Computed values

WMo₂Cr [F4̄3m] by HSE06 -> calculated band gap 0.00 eV
ZrTi2Nb2N5 [I4mm] by HSEsol -> calculated band gap 0.00 eV
(010)-oriented Mg₂ZrIr₃ surface [Cmmm], 6.7 Å thick layer by LDA -> calculated band gap 0.00 eV
(100)-oriented Sr₃PdP₄ surface [Immm], 11.5 Å thick layer by HSE06 -> calculated band gap 0.00 eV
ordered W₀.₅Mo₀.₅S₁.₅Se₀.₅ [Pmc2₁], 2D form, 2L by rVV10 -> calculated band gap 1.03 eV
TaSSe [R3m], sheet, 1 layer by rev-vdW-DF2 -> calculated band gap 0.00 eV [measured: bulk TaSSe (phase not stated): band gap = 0 eV (a metal, no gap)]
KMg₄Bi₃ [R3̄m] by HSE06 -> calculated band gap 0.51 eV
(110)-oriented Ag₃Cu₇ surface [Pmmm], 8.1 Å thick layer by HSE06 -> calculated band gap 0.00 eV
(010)-oriented NdY₃S₆ surface [P2₁/m], 5.9 Å thick layer by PBEsol (remark: doubtful: the run may have ended in a false, metastable or unconverged electronic or spin state) -> calculated band gap 0.34 eV
(100)-oriented BaFeSi₃ surface [I4mm], 6.4 Å thick layer by HISS -> calculated band gap 0.00 eV
LiAlSe2 [Pna21], (010) surface, 4.1 Å film by HSEsol -> calculated band gap 3.72 eV [measured: bulk LiAlSe2 (Pna21): band gap = 3.6 eV (powder, optical band gap)]
ordered ZnSnP₀.₅Sb₁.₅ [C2] by vdW-DF3-opt1 -> calculated band gap 0.00 eV
YZnAsO [R-3m] by HISS -> calculated band gap 1.72 eV [measured: YZnAsO (P4/nmm): band gap = 1.9 eV (optical)]
(100)-oriented Rb₂PtAs₂ surface [Cmcm], 6.6 Å thick layer by HSE06 -> calculated band gap 1.06 eV
(010)-oriented Na₂ZrSe₃ surface [C2/m], 12.0 Å thick layer by HSE06 -> calculated band gap 1.83 eV
(100)-oriented Nb₂Ti₃C₅ surface [C2/m], 17.8 Å thick layer by LDA -> calculated band gap 0.00 eV